With rev-vdW-DF2, we obtain for the (110) face of TiSi in Fm-3m, no. 225 (d_slab = 10.7 Å) a work function of 4.7 eV.
With PW91, we obtain for a neutral vanadium-on-Fe antisite defect in V₂FePd in P4/mmm, no. 123 (supercell size: 32 atoms) a density of states within about 0.4 eV of the Fermi level of 1.149 states/eV per atom.
With r2SCAN, we obtain for the (11-20) face of GaAlN₂ in P3m1, no. 156 (d_slab = 4.8 Å) an electron affinity of 3.6 eV.
Calculations on WMoTe₄ in Pmma, no. 51 with rev-vdW-DF2 yield a lattice constant a of 14.09 Å, a lattice constant b of 3.536 Å and a lattice constant c of 6.125 Å.
Calculations on the (11-20) face of nickeline (NiAs) (d_slab = 5.5 Å) with PBE yield a mean distance to the nearest neighbour of 2.355 Å, a distance between the film's outermost nuclei of 3.697 Å and a shortest distance between two atoms of 2.320 Å.
Calculations on the (001) face of beta-FeB in Pnma, no. 62 (d_slab = 4.0 Å) with PBEsol yield a work function of 4.7 eV. Experimentally, FeB (Pnma) has a work function of 3.6 eV.
Calculations on the (10-10) face of BaZnO₂ in P3₁21, no. 152 (d_slab = 17.0 Å) with vdW-DF-C09 yield a calculated band gap of 2.0 eV.
With PBEsol, we obtain for a thin (110)-oriented layer of TaV₄ (slab thickness ca. 8 Å, Miller indices {321} in the underlying cubic lattice, Ti substitution at the outermost V positions) a work function of 3.8 eV.
With PET-MAD-S 1.6 (machine-learned potential), we obtain for orthorhombic perovskite KNbO₃ a volume of 13 Å³/atom. As measured, it has a volume of 12.94 Å³/atom (diffraction).
With MACE-MPA-0 (machine-learned potential), we obtain for the (10-10) face of InAlO₃ in P6₃/mmc, no. 194 (d_slab = 5.6 Å) a surface energy of 0.8 J/m2.
With PBEsol, we obtain for the (10-10) face of Co₃Cu₃Al₂ in R-3m, no. 166 (d_slab = 5.8 Å) a work function of 4.5 eV.
Calculations on a Sb-for-Sn substitution (site 2 of 4) in Sn₄SiGe₅ in Imm2, no. 44 (doped with 25% antimony) with r2SCAN yield a lattice constant a of 4.338 Å, a lattice constant b of 4.325 Å, a lattice constant c of 29.49 Å, a mean distance from the doped site to its 4 nearest neighbours of 2.652 Å and a change in volume per atom of 1.514 %.